Calculated properties

Formula	Space group	Method	Result	observed
monoclinic Cs4Ca4Br7Cl5	Pm, #6	PBE	D_calc 3.32 g/cm3; decomposition energy ΔEd (compound minus competing phases) 1 meV per atom; cohesive energy per atom 3.50 eV atom⁻¹	-
cubic Ba2CrOsO6	Fm-3m, #225	r²SCAN+U	D_calc 8.00 g/cm3; decomposition energy ΔEd (compound minus competing phases) 17 meV per atom	-
tetragonal TiGa	I4_1/amd, #141	r2SCAN	bulk elastic modulus 124 GPa	-
HfBeBi	R-3m	r2SCAN	formation energy per atom -0.15 eV atom⁻¹	-
Hf3P2	Pnma	r2SCAN	average volume per atom 17.9 A^3/atom	volume 17.84 Å³/atom (293 K, diffraction)
Co2UO6	P-31m	r²SCAN+U	formation energy per atom -2.03 eV atom⁻¹	-
double perovskite La2ZnTiO6	-	r2SCAN	G 73 GPa; elastic modulus 190 GPa	-
orthorhombic TaMnP	Pnma, #62	r2SCAN	average volume per atom 13.2 A^3/atom	-